Compound, Symmetry, Case, Method, Result, experiment
CuAu-type InGaP2, -, "uniaxial [001] strain of +1%, laterally clamped", rVV10, calculated smallest direct gap 0.443 eV, "unstrained Ga0.5In0.5P (alloy, F-43m): band gap = 1.85 eV (direct)"
Ga3NO3, R-3m, same cell size and shape as Al3NO3, EV93, calculated smallest direct gap 3.107 eV, -
MgAl2GeO6, R3, -, AM05, calculated smallest direct gap 4.359 eV, -
WOCl4, I4, biaxially strained by -1% in the (001) plane, HSE06, calculated smallest direct gap 2.615 eV, -
Rb2KRhF6, Fm-3m, -, TASK, calculated smallest direct gap 2.924 eV, -
rutile-type ZrO2, -, P = 6 GPa, HSEsol, calculated smallest direct gap 5.322 eV, "ZrO2 (monoclinic, P21/c) at ambient pressure: smallest direct gap = 5.3 eV (electron energy loss spectroscopy)"
Rb4SeTe, P4/mmm, on the lattice of K4SeTe, HSE06, calculated smallest direct gap 2.883 eV, -
CuAu-ordered Ga2AsSb, P-4m2, -, PBE0, calculated smallest direct gap 1.150 eV, "GaAs0.5Sb0.5 (alloy, F-43m): band gap = 0.81 eV"
Ga2AlN3, P3m1, P = 10 GPa, QSGW, calculated smallest direct gap 4.912 eV, "Ga2AlN3 (alloy, P63mc): band gap = 4.09 eV (film, photoluminescence peak)"
CdIn4P4Se, R3m, -, mBEEF, calculated smallest direct gap 0.982 eV, -
Lu4S4TeSe, C2/m, same cell size and shape as Y4S4TeSe, PBEsol, calculated smallest direct gap 2.014 eV, -
H2HgNCl, Pmma, "ε_[010] = +1%, uniaxial", DD-r2SCANH, calculated smallest direct gap 5.102 eV, -
LiCuP2, C2/m, on the lattice of LiAuP2, sX-LDA, calculated smallest direct gap 1.749 eV, -
Na3AuO, Pm-3m, +1% biaxial strain in the (001) plane, HSE06, calculated smallest direct gap 1.770 eV, -
LaTaO4, P4/nbm, -, PBEsol, calculated smallest direct gap 4.386 eV, -
GaBP2, R3m, "+3% biaxial strain in the (0001) plane, other dimensions held", r2SCAN50, calculated smallest direct gap 4.057 eV, -
CsK3H4, I4/mmm, +1.6% biaxial strain in the (001) plane, r2SCAN, calculated smallest direct gap 2.994 eV, -
AuNCO, Cmcm, -, GW (G0W0 from PBE), calculated smallest direct gap 2.167 eV, -
SnGeHgO2Cl2, Cm, -, HSE06, calculated smallest direct gap 3.227 eV, -
wurtzite BP, P63mc, +1.5% biaxial strain in the (10-10) plane, HSE06, calculated smallest direct gap 3.553 eV, "BP (F-43m): smallest direct gap = 4.25 eV (film, photo- and electroreflectance)"
Mg4ZnO5, Immm, biaxially strained by -3% in the (010) plane, WC, calculated smallest direct gap 3.817 eV, -
RbKGaF5, Pmmm, -, HSE06, calculated smallest direct gap 7.999 eV, -
scheelite-type ScVO4, I4_1/a, "+1.5% biaxial strain in (001), no Poisson relaxation", HSE06, "calculated smallest direct gap 4.085 eV; energy relative to the unstrained cell 6.332 meV/atom; mean in-plane stress, positive in tension 6.256 GPa", "unstrained ScVO4 (I41/amd): optical gap = 3.49 eV (77 K, lowest band of the luminescence excitation spectrum)"
CuInSiS4, I-4, same cell size and shape as CuInSiSe4, LDA, calculated smallest direct gap 1.181 eV, -